DFT results

Formula & Symmetry & System & measured & Method & Remark & Result \\
\hline
Bi2PtSr6 & P-62m, hexagonal & (10-10) surface, t_film = 7.6 Å & - & r2SCAN+SOC & doubtful: it includes the strain energy of another functional's geometry & specific surface energy 0.46 J/m2 \\
BiNb5 & Cmmm, orthorhombic & (100) surface, t_film = 6.9 Å & - & rMS-RPBEl & - & work function Φ 4.28 eV \\
SnAg3Mg3 & P6_3/m, hexagonal & neutral tin vacancy (V_Sn), 28 atoms per supercell & - & HSE06 & - & density of states within about 0.4 eV of the Fermi energy 0.289 states/eV per atom \\
BiPtHf6 & Pm-3, cubic & iron-for-platinum substitution (Fe_Pt), site fraction 1/4 & - & PBEsol+DMFT & - & highest long-lived on-site d-electron moment in the paramagnetic (PM) phase 1.415 μ_B; maximum short-time (τ = 0) d-shell moment 2.256 μ_B \\
Al2LiSc2 & P4/mbm, tetragonal & - & - & r2SCAN+rVV10 & - & heat of formation -0.26 eV atom⁻¹ \\
Al3Au2Y3 & P-62m, hexagonal & - & - & PBEsol & - & heat of formation -0.63 eV atom⁻¹ \\
IrSrBa2O6 & C2/m, monoclinic & - & - & r²SCAN & doubtful: two programs disagree under PBEsol & energy of mixing ΔE_mix (reference states: Ba3IrO6 and Sr3IrO6, both in space group C2/m) -64.97 meV/atom \\
FeZn2 & Cmcm & - & - & SevenNet-l3i5 (machine-learned potential) & - & heat of formation -0.05 eV atom⁻¹ \\
SnIn2Cd2Sr8Si3 & Fmm2, orthorhombic & - & - & PET-OMAD-S (machine-learned potential) & - & heat of formation -0.43 eV atom⁻¹ \\
pyrochlore lutetium pyrogermanate & - & aluminum-for-germanium substitution (Al_Ge), site fraction 1/8 & - & HSE06 & - & theoretical largest gap near E_F 5.367 eV; theoretical HOMO-LUMO gap 0.000 eV \\
ZnRh3Cr2 & P4/mmm, tetragonal & (101) surface, t_film = 8.5 Å & - & PBEsol & - & density of states within about 0.2 eV of the Fermi energy 1.272 states/eV per atom; spin polarisation near the Fermi level 56.59 %; maximum site-projected spin moment 3.245 μ_B \\
GeSi12C3 & Cm, monoclinic & - & - & LDA & - & density of states within about 0.4 eV of the Fermi energy 0.149 states/eV per atom \\
ZnCaO2 & Pnma, orthorhombic & bismuth-for-calcium substitution (Bi_Ca), site fraction 1/8 & - & r2SCAN+rVV10 & - & substitution energy E_sub 6.65 eV \\
CuAgLa2 & Pmn2_1, orthorhombic & (100) surface, t_film = 9.4 Å & - & r²SCAN & - & density of states within about 0.2 eV of the Fermi energy 1.023 states/eV per atom \\
Al2CuPtRu2 & P4/mmm, tetragonal & zinc-for-platinum substitution (Zn_Pt), site fraction 1/4 & - & r2SCAN+SOC & - & density of states within about 0.4 eV of the Fermi energy 0.751 states/eV per atom \\
L12 MnNi3 & Pm-3m & Pt substituting for Ni, 1 in 24 & - & r2SCAN+rVV10 & - & density of states within about 0.4 eV of the Fermi energy 0.663 states/eV per atom; spin polarisation near the Fermi level -24.81 %; total spin magnetic moment of the cell 44.02 μ_B; maximum site-projected spin moment 3.637 μ_B \\
PtCu3 & Pm-3m & Hf substituting for Cu, 1 in 24 & - & r2SCAN+SOC & - & density of states within about 0.4 eV of the Fermi energy 0.321 states/eV per atom \\
Sn4CuAg4Au & Pm, monoclinic & - & - & TPSS & - & density of states within about 0.4 eV of the Fermi energy 0.332 states/eV per atom \\
Ag3PdSc3O8 & C2/m, monoclinic & - & - & GW (G₀W₀@r2SCAN) & - & theoretical largest gap near E_F 2.510 eV; theoretical HOMO-LUMO gap 2.510 eV \\
potassium magnesium chloride & P4/mbm, tetragonal & neutral chlorine vacancy (V_Cl) (2-fold site), 40 atoms per supercell & - & PBEsol & - & theoretical largest gap near E_F 3.671 eV; theoretical HOMO-LUMO gap 0.326 eV \\
Zr3Mg & R-3m, rhombohedral & - & - & PET-MAD-S 1.6 (machine-learned potential) & - & heat of formation 0.06 eV atom⁻¹ \\
CaPb2Te3 & - & (010) film, about 10 Å thick, with Ba for the outermost Ca & - & HSE06 & - & theoretical E_g 1.50 eV \\
MnCrV4 & P4/mmm, tetragonal & neutral manganese-on-vanadium antisite defect (Mn_V) (next to 1 Cr, 4 Mn and 9 V), 24 atoms per supercell & - & HSE06 & - & density of states within about 0.4 eV of the Fermi energy 0.601 states/eV per atom \\
Rh3NiZn4 & P4/mmm & Au substituting for Rh (8-fold site), 1 in 12 & - & TM & doubtful & density of states within about 0.4 eV of the Fermi energy 0.523 states/eV per atom \\
orthorhombic perovskite lanthanum scandate & - & - & volume = 13.31 Å³/atom (diffraction) & MACE-MPA-0 (machine-learned potential) & - & volume per atom 13.5 Å^3/atom \\
Sn2Mg2PAs3 & C2, monoclinic & tellurium-for-phosphorus substitution (Te_P), site fraction 1/4 & - & LDA & doubtful: it includes the strain energy of another functional's geometry & substitution energy E_sub 0.49 eV \\
Si2As2O & Cmc2_1, orthorhombic & - & - & LAK & - & heat of formation -0.73 eV atom⁻¹ \\
GaHf4Si & I422, tetragonal & - & - & PET-MAD-S 1.6 (machine-learned potential) & - & elastic stiffness constant C44 95.41 GPa; largest normal-mode wavenumber at the simulation cell's Brillouin-zone center 302.9 cm^-1; isotropic Poisson ratio (VRH) 0.222; longitudinal sound speed in the polycrystalline material 4.278 km s⁻¹; speed of sound (shear waves, polycrystal) 2.559 km s⁻¹; Debye temperature Θ_D from the average sound velocity 315.8 K \\
AlInSc4N6 & P3m1, trigonal & phosphorus-for-nitrogen substitution (P_N) (site 1 of 6), site fraction 1/24 & - & r2SCAN+rVV10 & - & substitution energy E_sub 4.07 eV \\
Pb5S4Te & Immm & (100) surface, 8.5 Å film & - & PET-OMAD-S (machine-learned potential) & - & specific surface energy 0.32 J/m2 \\
Hf4ZrCu & P4/mmm & Ti substituting for Zr, 1 in 4 & - & AM05 & - & density of states within about 0.4 eV of the Fermi energy 1.088 states/eV per atom \\
Al3InP2As2 & P3m1, trigonal & sulfur-for-phosphorus substitution (S_P) (next to 1 Al and 3 In), site fraction 1/18 & - & PBEsol & - & substitution energy E_sub 0.08 eV \\